First-principles data

| crystal | symmetry | system | method | remark | result | observed |
|---|---|---|---|---|---|---|
| Ca4MgCdPd4 | C2/m | - | optB86b-vdW | - | DOS near E_F (about ±0.4 eV) 0.431 states/eV per atom | - |
| Al2 Co1 Si1 | No. 194 | - | r²SCAN | - | min. optical phonon freq. at Γ (imag. as negative) -159.1 cm-1 | - |
| rhombohedral LaGaO3 | R-3c | at 15 GPa | DFT-LDA | - | mean atomic volume 10.7 Å3/atom | LaGaO3 (R-3c) at ambient pressure: volume 11.91 Å³/atom (diffraction) |
| Au1 Ga1 V1 | No. 189 | - | GGA-PBEsol | not the ground state | min. optical phonon freq. at Γ (imag. as negative) 55.03 cm-1 | - |
| In2 N5 Sc2 Y1 | No. 160 | - | DFT-LDA | doubtful: it includes the strain energy of another functional's geometry | formation energy -1.33 eV atom⁻¹ | - |
| Ge2 La1 Zn2 | No. 12 | - | GGA-PBEsol | without LO-TO splitting | highest Γ-point phonon frequency 204 cm-1 | - |
| Ge1 Pd4 Si1 | No. 123 | - | HISS | without LO-TO splitting | highest Γ-point phonon frequency 362 cm-1 | - |
| ZrAu4 | I4/m | on the lattice of TiAu4 | DFT-LDA | - | calculated band-gap energy 0.00 eV | - |